First-principles data

Crystal; Symmetry; Case; Theory; Remark; Volume [Å³ per atom]; experimental value
LaY₂RhPd₂In₃; Amm2, No. 38; -; MACE-MPA-0 (machine-learned potential); -; 23; -
Sn₄Hg₂S₃Te₃; Pm, No. 6; at 3 GPa; PET-OMAD-S (machine-learned potential); -; 27; -
C₄O₂S₄; P2₁/c, No. 14; at 1.5 GPa; HSE06+D3; -; 16; C4O2S4 (P21/c) at ambient pressure: volume = 17.27 Å³/atom (293 K, diffraction)
Mg2Cu3Si; R-3m; -; PET-OMat-S (machine-learned potential); -; 14; -
HfTi₃O₈; Cm, No. 8; (100) in-plane biaxial strain of -2%; PET-OMat-S+D3(BJ) (machine-learned potential); -; 12; -
Ag₃AuIn₈; Ibam, No. 72; -; PET-MAD-S 1.6 (machine-learned potential); -; 23; -
K2Au; P6/mmm; -; PBEsol; -; 32; -
LaYRh₂In₄; C2/m, No. 12; at 1.5 GPa; PBEsol; -; 21; -
tetragonal CHN; -; at 1 GPa; rVV10; -; 12; -
C₁₄N₂H₆TeSe; P1, No. 1; -; r²SCAN+D4; -; 12; -
CaNiGa₆; P4/mmm, No. 123; -; MACE-MPA-0 (machine-learned potential); -; 18; -
Ru₉Al; P6̄m2, No. 187; (112̄0) in-plane biaxial strain of -1%; GFN1-xTB (tight binding); -; 14; -
LiAlTiSe₄; I4̄, No. 82; -; HSE06; -; 26; -
Al₃AuO₆; P1̄, No. 2; -; r2SCAN; -; 10; -
In4GaN5; I4/m; -1.6% uniaxial strain along [100]; PBEsol; -; 12; -
Hf₂FeCo₃; P6₃/mmc, No. 194; -; PET-OMat-S (machine-learned potential); -; 14; -
Ta₄VWMn₂; P4/mmm, No. 123; (001) in-plane biaxial strain of +1%; r2SCAN; -; 15; -
HfTe₂I₂; P1̄, No. 2; -; rev-vdW-DF2; -; 35; -
CeSi; Pnma, No. 62; -1.6% [010] uniaxial strain; PBEsol; -; 22; unstrained CeSi (Pnma): volume = 24.42 Å³/atom (diffraction)
CrMn₃Ni₂; Amm2, No. 38; -; r²SCAN+rVV10; -; 10; -
Ti6O; P-31m; -2.4% biaxial strain in the (11-20) plane; GFN1-xTB (tight binding); -; 15; unstrained Ti6O (P-31m): volume = 15.43 Å³/atom (diffraction)
MgRh₄ZnGa₂; I4̄m2, No. 119; -; PBEsol; -; 14; -
K2NiCl4; I4/mmm; -; AM05; doubtful; 25; -
C₂H₆Br₅SeTa; Cmc2₁, No. 36; (100) in-plane biaxial strain of +1.6%; rVV10; -; 20; -
Nb₃Pd₄Si₄; Immm, No. 71; -; PBEsol; -; 15; -
Lu₃RhO; R3̄c, No. 167; -; r2SCAN; -; 19; -
Mn₃Ir; P6₃/mmc, No. 194; at 2 GPa; PBEsol; -; 11; -
Ti₄GeN₂; Cmcm, No. 63; -; PET-OMat-S (machine-learned potential); -; 12; -
Co₆Fe₃Al₂In; Immm, No. 71; -0.75% [100] uniaxial strain; SevenNet-0 (machine-learned potential); -; 12; -
Kr; Fm-3m; -; HSE06+D3; -; 55; -
La₄Al₂O; I4/mmm, No. 139; -; PBEsol; -; 27; -
Cd₂PtSn; Cmc2₁, No. 36; -0.5% [001] uniaxial strain; PBEsol; -; 20; -